KTlNi<sub>2</sub>Cl<sub>6</sub> (Fm-3m) by r²SCAN+rVV10 => net moment 0.00 μB per atom
Li3FeNbO5 (C2/c) by r²SCAN+U => energy of formation -2.42 eV per atom
Lu2O2S (P63/mmc) by G0W0@r²SCAN => least direct gap by G0W0 from r2SCAN 4.61 eV, excess of the least direct gap over the band gap by G0W0 from r2SCAN 0.00 eV [lab value: Lu2O2S (P-3m1): band gap = 4.48 eV (powder, diffuse reflectance)]
Ac<sub>2</sub>NiMnO<sub>6</sub> (R-3), transition: Curie by r²SCAN+U fit to orders, Monte Carlo => Curie temperature by the fit to orders 331 K
NbMoO<sub>4</sub> (I4<sub>1</sub>md) by r2SCAN => volume 11.4 Å³ per atom
RhCdPb (Pnma) by r2SCAN => net moment 0.00 μB per atom
YPb<sub>3</sub> (Pm-3m) by r2SCAN => density 10.28 g/cm³, energy above competing phases 17 meV/atom, cohesive energy 3.51 eV/atom, states at Fermi level 0.66 per eV per atom
YSc<sub>3</sub>O<sub>5</sub> (Cmcm) by PBE => volume 11.9 Å³ per atom
NiVOF5 (P-1) by r²SCAN+U+rVV10 => largest atomic moment 1.72 μB, magnetisation 0.00 T, lead of parallel spins over the best other order -4 meV per magnetic atom
H<sub>2</sub>SiO<sub>2</sub> (P4<sub>3</sub>32) by r2SCAN => density 2.02 g/cm³, energy above competing phases 15 meV/atom, cohesive energy 4.80 eV/atom
Nb<sub>2</sub>InB<sub>2</sub> (P4/mbm) by r2SCAN => volume 13.2 Å³ per atom
SrIr<sub>3</sub>GaSi (P-6m2) by r2SCAN => energy of formation -0.69 eV per atom